Computed values

Compound  Symmetry  System  measured  Functional  Remark  Result
ZrPtGe₂Si₂  C2  -  -  MACE-MPA-0 (machine-learned potential)  without LO-TO splitting  top zone-centre optical mode 239 cm⁻¹
K₂WCl₆  Fm3̄m  +1% biaxial strain in the (001) plane  -  LDA  -  density of states within about 0.2 eV of the Fermi energy 1.101 states/eV per atom
LiGeTaO₅  C2/c  +2.4% uniaxial strain along [010]  -  PBEsol  -  E_strain 3.002 meV atom⁻¹; stress along the uniaxial loading direction (positive for tension) 3.454 GPa
ordered Ge₀.₂₅Si₀.₇₅  P3m1  -2.4% biaxial strain in the (0001) plane  Ge0.25Si0.75 (diamond-type random alloy, Fd-3m): highest zone-centre phonon = 502 cm⁻¹ (film, 300 K, Raman scattering)  PBEsol  without LO-TO splitting  top zone-centre optical mode 515 cm⁻¹
InGa₂PAs₂  P3m1  -  -  PET-OMAD-S (machine-learned potential)  -  enthalpy of formation -0.3 eV per atom
Sr₂HfGeO₆  Fm3̄m  -  -  LDA  doubtful: it includes the strain energy of another functional's geometry  enthalpy of formation -3.3 eV per atom
NaCuTaNbO6  R3  -  -  LDA  -  ρ 6.914 g cm⁻³; avg. NN distance r_NN 1.965 Å; a-axis length 5.245 Å; c-axis lattice parameter 13.80 Å; average nearest-neighbor distance at the 6-coordinate Cu site 2.369 Å
Hf₂TiS₃Se₃  -  freestanding sheet, +1% biaxial strain in its plane  -  SCAN  -  electron affinity (EA) 5.3 eV
HgZn3Te4  Amm2  -3% uniaxial strain along [010]  -  HSE06@PBE  -  calculated E_g^dir 1.429 eV
B2 CsCl  -  -1.5% biaxial strain in the (111) plane  unstrained CsCl (Pm-3m): static permittivity = 7.2 (table mostly at 300 K)  PBEsol  -  static k value 8
ordered Mg₀.₅Zn₀.₅O  P4̄m2  -  -  PBE  -  min. optical phonon freq. at Γ (imag. as negative) 180.5 cm⁻¹
BaCd₂P₂  P3̄m1  -  highest zone-centre phonon = 262 cm⁻¹ (powder, Raman)  PBEsol  without LO-TO splitting  top zone-centre optical mode 257 cm⁻¹